| Compound | Symmetry | Functional | Cell volume per atom [Å3/atom] | measured |
|---|---|---|---|---|
| TaIn31Sn16S16 | P1, no. 1 | r2SCAN+rVV10 | 30.2 | - |
| SmMgPt | P-62m, no. 189 | r²SCAN | 21.9 | volume 21.82 Å³/atom (diffraction) |
| Lu2Ni2Al | Immm | r²SCAN | 17.5 | - |
| ScAl(BO3)2 | R-3, no. 148 | HSE | 8.9 | - |
| Y3Cu3Sb4 | I-43d, no. 220 | r2SCAN+rVV10 | 21.6 | - |
| double perovskite Sr2AlTaO6 | Fm-3m | HSE | 11.8 | - |
| Ta2Mn3Ru | P63/mmc | r²SCAN | 14.3 | - |
| Sr2W2N5 | C2/m, no. 12 | r²SCAN | 15.6 | - |
| LaSc15Mo8O48 | Fmm2, no. 42 | r2SCANh | 11.8 | - |
| Ba8SrCa7Mo8F56 | P1 | r2SCAN+U | 15.2 | - |
| Nb10Ge7 | P-31m | r²SCAN | 16.7 | - |
| Sr3MgV12O32 | C2/m, no. 12 | r2SCAN+U | 13.5 | - |